Calculated properties

Co3Ir2Si5 [C2/m]
functional: v2-sregTM
near-Fermi-level density of states (DOS, window half-width ≈ 0.2 eV): 0.480 states/eV per atom

Mo2TaTe8Ti [Pmm2]
functional: r2SCAN+rVV10
atomic volume: 26.4 Å³/atom

Al3AsN2 [Cmc21], +2.25% equibiaxial strain in (001), other strain components zero
functional: hybrid DFT (HSE06)
effective mass of electrons: 0.33 m₀

OSc4 [Cmce], under +3.6% shear between [001] and [010]
functional: optPBE-vdW
near-Fermi-level density of states (DOS, window half-width ≈ 0.2 eV): 1.668 states/eV per atom

Al2Cu3Ta [P63/mmc]
functional: HSE12+SOC
calculated band-gap energy: 0.00 eV

IrPt3W4 [Fmm2]
functional: vdW-DF-cx
near-Fermi-level density of states (DOS, window half-width ≈ 0.2 eV): 0.571 states/eV per atom

Al4Co2Sc3 [P-6], AFM, alternating (0001) planes
functional: MS0
magnetization M: 0.07 Bohr magnetons per atom

CsScH2P2O8 [P21/c], +1.5% uniaxial strain along [100]
functional: r2SCAN+D3(BJ)
strain energy: 0.794 meV atom⁻¹
axial stress under uniaxial loading (tensile positive): 1.333 GPa

NiAs-type titanium monotelluride, at p = 3 GPa
functional: rSCAN
near-Fermi-level density of states (DOS, window half-width ≈ 0.2 eV): 0.646 states/eV per atom
average band velocity magnitude at EF: 2.165 10⁵ m/s

GeO5Sc2 [C2/c]
functional: DFT (r2SCAN)
effective mass of electrons: 0.99 m₀

Co2In2Ni [R3m]
functional: PET-OMat-S (machine-learned potential)
elastic stiffness c44: 25.25 GPa
Poisson's ratio (Voigt–Reuss–Hill average): 0.391
polycrystalline P-wave velocity: 4.074 km/s
vt (polycrystal): 1.723 km/s
Debye temperature from elastic constants: 235.9 K

Co5CuTi6 [Cmmm], on the lattice of Co5CuAl6
functional: BLYP
near-Fermi-level density of states (DOS, window half-width ≈ 0.4 eV): 1.113 states/eV per atom

B19 TiPt [Pmma]
functional: SevenNet-l3i5 (machine-learned potential)
atomic volume: 15.7 Å³/atom
lab value: TiPt (Pm-3m): volume 16.26 Å³/atom (diffraction)

Al6BInN8 [P3m1]
functional: DFT (PBEsol)
effective mass of electrons: 0.52 m₀

MoNi5 [P-62m]
functional: DFT (PBEsol)
formation energy per atom: -0.06 eV atom⁻¹

B1 uranium arsenide
functional: TASK
magnetization M: 1.39 Bohr magnetons per atom

SeTe7Zn8 [R3m]
functional: DFT (r2SCAN)
volumetric mass density: 5.580 g/cm3
avg. NN distance rNN: 2.608 Å
length of lattice vector a: 4.287 Å
c-axis lattice parameter: 83.88 Å
mean bond length between the Zn site and its 4 nearest neighbours: 2.624 Å

In2Mg3Ni2 [R-3m]
functional: DFT (PBEsol)
bulk elastic modulus: 76 GPa

Al2IrMg4Pt [P-6m2], +1% (0001) biaxial strain
functional: SCAN+rVV10
near-Fermi-level density of states (DOS, window half-width ≈ 0.2 eV): 0.456 states/eV per atom
⟨σ∥⟩ (tension positive): 2.259 GPa

Ba2SrTi3O9 [Amm2]
functional: rigid-ion Morse (force field)
remark: doubtful
atomic volume: 12.6 Å³/atom

S2Te4V3 [P3m1], with the lattice vectors of Nb3S2Te4
functional: GAM
calculated band-gap energy: 0.00 eV

BaCoFeP2 [I-4m2]
functional: DFT (r2SCAN)
atomic volume: 17.6 Å³/atom

Ti6Sn2As [P-62m]
functional: HSEsol
calculated band-gap energy: 0.00 eV

Cu2TaW3 [Cmmm], +1.5% [010] uniaxial strain
functional: DFT (r2SCAN)
near-Fermi-level density of states (DOS, window half-width ≈ 0.2 eV): 0.672 states/eV per atom
strain energy: 2.702 meV atom⁻¹
axial stress under uniaxial loading (tensile positive): 4.031 GPa